Computed values

Cu4In3AlO8 in C2/m, +1.5% biaxial strain in the (001) plane by DFT (PBEsol) -> average volume per atom 12.9 Å³ per atom
Mn3ZnN in Pm-3m, cubic, (001)-plane biaxial strain: -1% by PET-OMat-S (machine-learned potential) -> average volume per atom 10.8 Å³ per atom; vs experiment: unstrained Mn3ZnN (Pm-3m): volume 11.88 Å³/atom (diffraction)
nichromite (NiCr2O4), (001)-plane biaxial strain: +1.5% by rigid-ion Morse (force field) -> average volume per atom 10.6 Å³ per atom; vs experiment: unstrained NiCr2O4 (Fd-3m): volume 10.24 Å³/atom (302 K, diffraction)
RuW2NbO8 in Cmmm, +1.5% uniaxial strain along [001] by PET-OMAD-S (machine-learned potential) -> average volume per atom 11.1 Å³ per atom